First-principles data

## Pt$_{2}$Hf in I4/mmm, No. 139
r2SCAN results
volume: 17.2 Å³/atom

## gamma-eucryptite (AlLiSiO$_{4}$) in Pc, No. 7
r2SCAN results
volume: 11.5 Å³/atom
experiment: volume 11.67 Å³/atom (diffraction)

## BiBaNa in P-62m, No. 189
r²SCAN+rVV10 results
volume: 36.5 Å³/atom
experiment: volume 36.16 Å³/atom (diffraction)

## GeTe$_{3}$I$_{2}$ in P-3m1, No. 164
r²SCAN+D4 results
volume: 35.6 Å³/atom

## ReTaTi$_{2}$ in Fm-3m, No. 225
r2SCAN results
volume: 16.1 Å³/atom

## AcBO$_{3}$ in R3m, No. 160
r²SCAN+rVV10 results
volume: 13.0 Å³/atom

## Rb2AgSbCl6 in Fm-3m
r²SCAN+rVV10 results
volume: 29.3 Å³/atom

## InBi$_{2}$PSe$_{3}$ in P3m1, No. 156
rev-vdW-DF2 results
volume: 28.5 Å³/atom

## PdBa$_{2}$H$_{5}$ in I4mm, No. 107
r2SCAN results
volume: 16.4 Å³/atom

## TaBiSr$_{2}$O$_{6}$ in P2$_{1}$, No. 4
r2SCAN results
volume: 14.9 Å³/atom

## AlSbO$_{3}$ in R-3, No. 148
r²SCAN+D4 results
volume: 14.0 Å³/atom

## cerium tantalum nitride (CeTaN$_{3}$) in R3c, No. 161
r2SCAN results
volume: 12.9 Å³/atom

## Li7RhPbSi in Amm2
r2SCAN results
volume: 16.1 Å³/atom

## SbI3 in P63/mmc
r²SCAN+D4 results
volume: 49.2 Å³/atom
experiment: SbI3 (R-3): volume 42.20 Å³/atom (diffraction)

## In$_{2}$Mg in I4$_{1}$/amd, No. 141
PBE results
volume: 24.9 Å³/atom

## NiTi$_{2}$B$_{2}$H in Cmmm, No. 65
PBE results
volume: 9.1 Å³/atom

## RbSeO$_{2}$F in Cm, No. 8
r2SCAN results
volume: 18.4 Å³/atom

## barium carbonate (BaCO$_{3}$) in P6$_{3}$mc, No. 186
PBE results
volume: 15.7 Å³/atom
experiment: BaCO3 (Pnma): volume 15.19 Å³/atom (diffraction)

## Bi$_{2}$RbF$_{7}$ in Cmmm, No. 65
r2SCAN results
volume: 19.1 Å³/atom

## InK$_{2}$Sb$_{2}$ in Pnma, No. 62
r²SCAN+rVV10 results
volume: 37.5 Å³/atom

## AlLuB$_{2}$O$_{6}$ in C2/c, No. 15
r2SCAN results
volume: 8.4 Å³/atom

## caesium dithionate (Cs$_{2}$S$_{2}$O$_{6}$) in P6$_{3}$mc, No. 186
r²SCAN+rVV10 results
volume: 19.2 Å³/atom
experiment: volume 20.19 Å³/atom (diffraction)

## SrHg2Tl2 in I4/mmm
r2SCAN results
volume: 29.8 Å³/atom

## SrZnSb2 in P4/nmm
r²SCAN+rVV10 results
volume: 27.4 Å³/atom
experiment: SrZnSb2 (Pnma): volume 28.08 Å³/atom (diffraction)

## Li3ZnNCl2 in R3m
r²SCAN+D4 results
volume: 14.5 Å³/atom

## Ga3P3Se2S10 in P1
r²SCAN+rVV10 results
volume: 22.7 Å³/atom

## Cs$_{2}$SCl$_{5}$ in P4/mmm, No. 123
r²SCAN+rVV10 results
volume: 32.6 Å³/atom

## PbPd$_{2}$Lu$_{2}$ in Cmmm, No. 65
r²SCAN+rVV10 results
volume: 21.4 Å³/atom
experiment: PbPd2Lu2 (P4/mbm): volume 21.07 Å³/atom (diffraction)

## BaHfCl6 in R-3
r2SCAN results
volume: 30.7 Å³/atom

## Li$_{2}$TiB$_{2}$O$_{6}$ in R-3, No. 148
HSE06 results
volume: 8.9 Å³/atom

## Pd$_{2}$LaSi$_{2}$ in I4/mmm, No. 139
PBEsol results
volume: 17.8 Å³/atom

## HfGeSe in P4/nmm, No. 129
r2SCAN results
volume: 18.8 Å³/atom
experiment: volume 18.61 Å³/atom (diffraction)